First-principles data

In the lab, MgZnO2 (alloy, P63mc) shows a band gap of 4.5 eV (film). When MgZnO2 (P3m1) ((0001)-plane biaxial strain: -4.5%) is calculated with TASK, the calculated direct band gap is 3.346 eV.
We ran DFT-PBEsol on SrAl2ZrO6 (P4/mmm) and found that its calculated Eg is 1.75 eV.
We ran DFT-PBEsol on K2TaNbO6 (Pm) (-2.25% biaxial strain in (001), no Poisson relaxation) and found that its lowest Γ-point phonon frequency excluding acoustic modes (imaginary reported as negative) is 52.46 1/cm.
When MnPtNi2 (Cmmm) is calculated with DFT-PBEsol (remark: not the ground state), the calculated Eg is 0.00 eV.
When NbSSe (P-6m2) ((0001)-plane biaxial strain: +1.5%) is calculated with GFN1-xTB (tight binding), the volume is 16.7 Å3/atom.
We ran DFT-PBEsol on Sr2ZrSnS6 (P-3m1) (under 4.5 GPa) and found that its a-axis lattice constant is 6.542 Å, its unit cell dimension c is 5.861 Å, its ρ is 4.414 g/cc, its mean distance to the closest neighbouring atom is 2.635 Å and its average nearest-neighbor distance at the 6-coordinate Zr site is 2.526 Å.
When ZrTi4N5 (I4/mmm) is calculated with PET-OMat-S (machine-learned potential), the volume is 10.2 Å3/atom.
When an ultrathin sheet of WMoS2Se2 (under an in-plane biaxial strain of -0.8%) is calculated with DFT-HSE06, the valence band maximum below the vacuum level is 5.83 eV.
When GeSi5N8 (Pm) (+2.4% biaxial strain in the (010) plane) is calculated with DFT (LDA), the volume is 11.0 Å3/atom.
When Bi2FeAlO6 (R3) (+2% biaxial strain in the (0001) plane) is calculated with DFT-PBEsol (remark: not the ground state; doubtful), the directionally averaged hole effective mass (harmonic mean) is 4.254 m0.
When a sheet of Bi2Te2Se (+0.75% biaxial strain in its plane) is calculated with DFT (LDA), the calculated direct band gap is 1.111 eV.
Experimentally, KInSe2 (C2/c) has an optical gap of 2.71 eV (at an unstated temperature, from a Tauc plot of absorption, on a film). When KInSe2 (I-42d) ((001)-plane biaxial strain: +2%) is calculated with HSE06@PBE, the calculated Eg is 1.96 eV.
When AgInOTe (P3m1) (same cell size and shape as AgInOSe) is calculated with PBE+D3(BJ) (remark: doubtful), the mean Fermi velocity ⟨vF⟩ is 4.704 10⁵ m/s.
When Ga4Al4P3As5 (Pm) (uniaxial [010] strain of -0.8%) is calculated with DFT-r2SCAN, the calculated direct band gap is 1.497 eV.
When Pd2GeSi (Pmn2_1) (uniaxial [001] strain of -0.75%) is calculated with SevenNet-0 (machine-learned potential), the E_strained − E_unstrained is 0.168 meV per atom and the stress along the uniaxial loading direction (positive for tension) is -0.470 GPa.
In the lab, FePd (alloy, Fm-3m) shows a saturation moment per atom of 1.685 μB (magnetic induction). We ran DFT-r2SCAN on L10 iron palladium (P4/mmm) and found that its total magnetic moment per atom is 1.73 μB per atom.
We ran DFT-PBE on L12 Ni3Pd (Pm-3m) and found that its volume is 12.3 Å3/atom.
When Pt (platinum) (Im-3m) is calculated with MACE-MPA-0 (machine-learned potential), the energy relative to fcc is 98.67 meV per atom.
We ran DFT-PBE on GdVO4 (I41/amd) (+1% biaxial strain in the (001) plane) and found that its max. atomic spin moment ms is 6.779 μB, its E_strained − E_unstrained is 1.489 meV per atom and its average in-plane stress (tensile positive) is 1.970 GPa.
When ScVSi2 (Pmn2_1) is calculated with DFT-PBE (remark: doubtful: it includes the strain energy of another functional's geometry), the formation energy from the elements is -0.59 eV per atom.
When Hf4Zr4C3N5 (Cm) is calculated with DFT-PBEsol, the formation energy from the elements is -1.60 eV per atom.
We ran GFN1-xTB (tight binding) on Mo4S5Se3 (P3m1) ((0001)-plane biaxial strain: -1%) (remark: doubtful: it relaxed to a cell whose proportions differ from the given one's by over 8%) and found that its calculated Eg is 0.03 eV.
When In3GaTe4 (I422) is calculated with DFT-r2SCAN, the electron effective mass m* is 0.17 m0.
When Lu2ScTl9 (P-3m1) is calculated with PBEsol+SOC, the DOS within ~0.4 eV of EF is 0.523 states/eV per atom.
We ran rigid-ion Morse (force field) on SnGe2SiO8 (C2/m) (-1.5% biaxial strain in the (001) plane) and found that its volume is 9.6 Å3/atom.
We ran DFT-PBEsol on Rb2Se3 (Cmc2_1) and found that its calculated Eg is 0.63 eV.
We ran SevenNet-0 (machine-learned potential) on Li4HgGeO4 (C2/m) (remark: without LO-TO splitting) and found that its ω_max(Γ) is 683 1/cm.
When NaLiTa2O6 (Cmmm) is calculated with DFT-PBE, the calculated direct band gap is 2.842 eV.
When MoSSe (Janus 1H monolayer, P3m1) is measured, the optical gap is 1.75 eV (monolayer, 77 K, photoluminescence). We ran GW (G0W0 from PBE) on 3R-MoSSe (under 2 GPa) and found that its calculated Eg is 0.91 eV.
We ran LDA+U on ScCu2AlO4 (P-3m1) and found that its volume is 11.0 Å3/atom.
We ran GFN1-xTB (tight binding) on CoNi3Si8 (Pmmm) (+2% biaxial strain in (001), no Poisson relaxation) and found that its E_strained − E_unstrained is 8.147 meV per atom and its average in-plane stress (tensile positive) is 4.207 GPa.
When Co6TiSiGe5 (P6mm) (+1.5% [0001] uniaxial strain, lateral dimensions fixed) is calculated with DFT-PBE, the DOS within ~0.4 eV of EF is 0.759 states/eV per atom, the spin polarisation in the vicinity of the Fermi level is -1.30 % and the max. atomic spin moment ms is 0.238 μB.